PBE run on FeB-type TiSi in Pnma, orthorhombic, neutral Ti on the Si site (TiSi), 32-atom cell finished: density of states within about 0.4 eV of the Fermi level = 0.558 states/eV per atom
LDA run on Mg3Sn in P63/mmc finished: formation energy = -0.15 eV per atom
PBEsol run on InAlNSb in P3m1, trigonal, (11-20) slab, 5.8 Å film (remark: doubtful) finished: density of states within about 0.2 eV of the Fermi level = 0.105 states/eV per atom
PBEsol run on ordered InP0.5Sb0.5 in P3m1, trigonal, (11-20) slab, 8.7 Å film finished: electron affinity = 3.89 eV
PBEsol run on MnVC2 in P-6m2, (11-20) surface, 6.7 Å film (remark: doubtful) finished: mean distance to the nearest neighbour = 1.929 Å, distance between the film's outermost nuclei = 5.331 Å, shortest distance between two atoms = 1.837 Å
PBEsol run on Al4PAs2Sb in R3m, rhombohedral, Ge at the Sb position (GeSb), 1 in 4 finished: lattice constant a = 4.023 Å, lattice constant c = 40.01 Å, mean distance from the doped site to its 4 nearest neighbours = 2.442 Å, change in volume per atom = -1.704 %
PBEsol run on barium boride (BaB6) in R-3m, rhombohedral, neutral vacant B site (VB), under +3% of biaxial strain in the (111) plane, 28-atom cell (remark: doubtful) finished: net spin moment of the cell = 0.157 μB, largest spin moment on one atom = 0.063 μB
PBEsol run on tetragonal BaTiO3 finished: volume = 12.8 Å³ per atom [measured: volume = 12.86 Å³/atom (diffraction)]
r2SCAN+D3(BJ) run on ordered In0.5Ga0.5Se in C2/m, monoclinic, nanosheet, 4 layers finished: electron affinity = 4.35 eV
PBE run on ordered Hg0.25Zn0.75S in Cm, monoclinic, (010) slab, 3.9 Å film finished: mean distance to the nearest neighbour = 2.297 Å, distance between the film's outermost nuclei = 2.708 Å, shortest distance between two atoms = 2.266 Å
PBEsol run on fluorite-type CoSi2 in Fm-3m, cubic, (111) slab, 12.3 Å film finished: mean distance to the nearest neighbour = 2.287 Å, distance between the film's outermost nuclei = 10.51 Å, shortest distance between two atoms = 2.274 Å
r2SCAN+rVV10 run on Nb2STe2Se, nanosheet (remark: doubtful: it includes the strain energy of another functional's geometry) finished: energy of mixing from Nb2SSe3 and Nb2STe3 as such sheets = -6.032 meV/atom
PBEsol run on zirconium tantalum carbide (Zr3Ta4C7) in C2/m, monoclinic finished: formation energy = -0.81 eV per atom
r2SCAN run on Ta2BP in R-3m, neutral O interstitial, 28-atom cell finished: density of states within about 0.4 eV of the Fermi level = 0.329 states/eV per atom
r2SCAN+rVV10 run on lead palladium arsenide (Pb2Pd3As) in R-3m, rhombohedral finished: density of states within about 0.4 eV of the Fermi level = 0.339 states/eV per atom
PBEsol run on C, substitutional F impurity (FC) in a sheet, 1 in 32 finished: calculated widest gap near the Fermi level = 0.296 eV, calculated gap between filled and empty levels = 0.000 eV
LDA run on TiCoCu2 intermetallic in Pmmm, orthorhombic finished: net magnetic moment = 0.06 μB per atom
PBEsol run on fcc Co, (110) slab, 9.8 Å film (remark: doubtful) finished: density of states within about 0.2 eV of the Fermi level = 2.614 states/eV per atom
r2SCAN run on V5S4 in I4/m, Se substituting for S, 1 in 12 finished: density of states within about 0.4 eV of the Fermi level = 0.603 states/eV per atom
PBE run on CuPt-type In0.5Al0.5P, (11-20) slab, 8.1 Å film finished: surface energy = 0.67 J/m²
PBEsol run on tantalum niobium phosphide (Ta2NbP3), (10-10)-cut slab, about 10 Å thick ({11-20} on the underlying hexagonal axes), with Zr for the outermost Ta finished: density of states within about 0.2 eV of the Fermi level = 0.698 states/eV per atom
PBE run on MnNiSeTe in P3m1, trigonal, (11-20) slab, 3.9 Å film (remark: doubtful) finished: net magnetic moment = 0.77 μB per atom
WC run on niobium titanium nitride (Nb3TiN4) in P-6m2, hexagonal, C at the N position (CN) (next to 6 Nb), 25% C finished: density of states within about 0.4 eV of the Fermi level = 0.526 states/eV per atom
PBEsol+D3 run on ordered In0.5Ga0.5Sb in P3m1, trigonal, (11-20) slab, 4.5 Å film finished: calculated band gap = 1.32 eV [measured: bulk In0.5Ga0.5Sb (alloy, F-43m): band gap = 0.43 eV]